Crystal, Symmetry, System, Functional, Remark, Result, measured
ScGeSi(130) surface, Cmcm, -, r²SCAN, -, surface energy σ 1.16 J m-2, -
Cs3Hg4(001) surface, Immm, -, RPBE, relaxed again to a b axis 12% longer than its try's, RPBE-calculated nitrogen adsorption energy ΔE_N* 2.54 eV, -
Ba8ZrNb19O36, P4/mmm, -, r²SCAN, -, net spin moment 0.00 Bohr magnetons per atom, -
LiBiSn3Te5, R3m, -, r²SCAN+rVV10, -, calculated density 6.43 g/cc; energy relative to the most stable decomposition products 8 meV atom⁻¹; cohesive energy 3.09 eV per atom, -
PbGeSe2, Pmc21, (110) surface, r²SCAN+rVV10, -, IP 4.95 eV, -
RbNbSBr4, C2, (11-1) surface, r²SCAN, -, surface energy σ 0.09 J m-2, -
Cu3Sn, P6_3/mmc, -, r²SCAN+rVV10, -, V/N 13.8 Å³/atom, "Cu3Sn (Cmcm): volume = 14.27 Å³/atom (293 K, diffraction)"
GaSe2, P-1, neutral V_Ga, r²SCAN+rVV10, -, change in net magnetic moment per vacancy 1 μB, -
calcium-ferrite-type CaGa2O4, Pnma, -, "r²SCAN+U ΔSCF, scaled to measurement", -, "estimated E_abs (Ce³⁺, lowest 4f→5d) 2.95 eV", -
monoclinic CoGe(510) surface, -, non-spin-polarized, r²SCAN, -, surface energy σ 1.70 J m-2, -
ordered Sc0.25Ga0.75N, Cm, -, HSE, -, computed band gap 3.39 eV, -
ScTe3, P21/m, -, r²SCAN+rVV10, -, formation energy from the elements -0.80 eV per atom, -